DFT results

CsI (R-3); PBE; atomic volume: 120.4 A^3/atom [expt.: CsI (Pm-3m): volume 47.62 Å³/atom (diffraction)]
Ca₂FeN₂ (No. 72); r2SCAN; atomic volume: 14.0 A^3/atom